Relaxed structures from a DFT study of Li on Ga's site in ZnInGaO4 (R3m)

They can include metastable forms and reference structures, such as a clean host or a free molecule. Learned potentials proposed many of the starting structures, and made any amorphous part.

A periodic cell (Ga8In9LiO36Zn9, charge +1, atomic moments summing to 0.9 μB), relaxed in r2SCAN with forces of up to 0.20 eV/Å left:
63
Lattice="-4.966 -8.6013 0 4.966 -8.6013 0 -1.6553 -4.7785 8.5883" pbc="T T T"
Zn 1.672 -8.585 0.004
Zn -0.197 -11.351 0.101
Zn -3.308 -5.917 0.113
O -0.087 -15.312 0.51
O -1.75 -12.46 0.506
O -3.292 -9.556 0.547
O -0.013 -9.472 0.515
O -1.577 -6.708 0.523
O 0.062 -3.812 0.544
O 3.355 -9.507 0.551
O 1.629 -6.683 0.554
O 2.42 -11.952 1.202
O -0.101 -11.47 2.243
O 1.607 -14.406 2.282
O 3.184 -11.536 2.415
O -0.012 -17.21 2.496
Ga -0.024 -15.298 2.535
O -1.674 -14.335 2.487
Ga -1.692 -12.429 2.541
O -3.334 -11.464 2.516
Ga -3.32 -9.558 2.53
Ga -0.016 -9.583 2.503
Ga 3.284 -9.532 2.52
O -1.668 -8.602 2.539
O 1.642 -8.605 2.474
Ga -1.688 -6.677 2.499
Ga 1.646 -6.694 2.526
O -0.004 -5.734 2.546
Ga 0.004 -3.847 2.511
Li 1.45 -12.544 2.741
O 0.012 -9.602 4.435
O -1.706 -6.66 4.436
O -1.652 -18.199 4.465
O -3.29 -15.319 4.484
O -0.029 -15.304 4.484
O -1.66 -12.42 4.475
O -5.035 -12.348 4.453
O -3.359 -9.564 4.484
O 1.623 -12.412 4.585
In -1.656 -8.607 5.436
In 1.63 -14.303 5.527
In -0.024 -5.724 5.471
In -0.025 -17.21 5.567
In -1.667 -14.335 5.571
In -3.335 -11.452 5.55
In -0.012 -11.477 5.574
In 3.263 -11.473 5.624
In 1.642 -8.612 5.55
O -3.304 -7.637 6.55
O -3.357 -13.371 6.566
O -0.035 -13.4 6.639
O -1.67 -10.481 6.578
O 1.626 -10.47 6.635
O -0.036 -7.635 6.551
O -1.636 -4.808 6.618
O -1.653 -16.27 6.728
O -4.989 -10.479 6.736
Zn -3.038 -7.482 8.395
Zn -3.325 -13.364 8.525
Zn -1.637 -10.49 8.532
Zn -0.002 -7.61 8.508
Zn -6.585 -13.372 8.57
Zn 1.607 -10.521 8.585

A periodic cell (Ga8In9LiO36Zn9, charge +1, net moment 3 μB), relaxed in DD-RSH-CAM with forces of up to 0.13 eV/Å left:
63
Lattice="-4.966 -8.6013 0 4.966 -8.6013 0 -1.6553 -4.7785 8.5883" pbc="T T T"
Zn -0.129 -11.39 0.009
Zn -4.955 -8.603 0.029
Zn -0.005 -5.732 0.009
Zn 3.296 -5.737 0
Zn -1.563 -2.825 0.072
O 1.63 -12.446 0.199
O -1.7 -12.446 0.532
O -0.004 -9.498 0.521
O 3.307 -9.524 0.54
O 0.029 -15.27 0.611
O -3.303 -9.557 0.579
O -1.693 -6.672 0.621
O 1.65 -6.69 0.566
O 0.029 -3.842 0.566
O 3.31 -11.473 2.43
O -0.045 -11.445 2.382
O -0.022 -17.228 2.515
O 1.653 -14.393 2.529
O -1.668 -14.336 2.518
Ga -1.638 -12.401 2.512
O -3.314 -11.476 2.543
Ga -3.307 -9.571 2.534
Ga 0.005 -9.596 2.516
Ga 3.292 -9.608 2.534
O -1.636 -8.622 2.529
O 1.654 -8.618 2.518
Ga 1.655 -6.702 2.531
O 0.014 -5.742 2.523
Ga -0.028 -3.807 2.533
Ga -0.083 -15.345 2.556
Li 1.606 -12.291 2.612
Ga -1.575 -6.745 2.561
O -1.655 -18.177 4.497
O -3.301 -15.295 4.48
O 0.053 -15.27 4.478
O -4.992 -12.428 4.486
O -1.621 -12.417 4.481
O 0.002 -9.578 4.494
O -3.311 -9.541 4.48
O -1.694 -6.667 4.482
O 1.682 -12.473 4.596
In -0.001 -17.198 5.52
In -1.65 -14.325 5.521
In -3.306 -11.475 5.478
In -1.656 -8.606 5.536
In 1.657 -8.602 5.526
In 0.013 -5.731 5.534
In -0.066 -11.413 5.595
In 3.358 -11.449 5.589
In 1.684 -14.412 5.693
O -1.648 -16.228 6.578
O -3.305 -13.359 6.577
O 0.045 -13.343 6.56
O -4.941 -10.511 6.572
O -1.701 -10.505 6.607
O 1.654 -10.544 6.585
O -3.311 -7.687 6.638
O -0.011 -7.638 6.568
O -1.637 -4.772 6.623
Zn -4.963 -10.633 8.492
Zn -3.321 -13.371 8.566
Zn 0.001 -13.361 8.584
Zn -0.011 -7.645 8.563
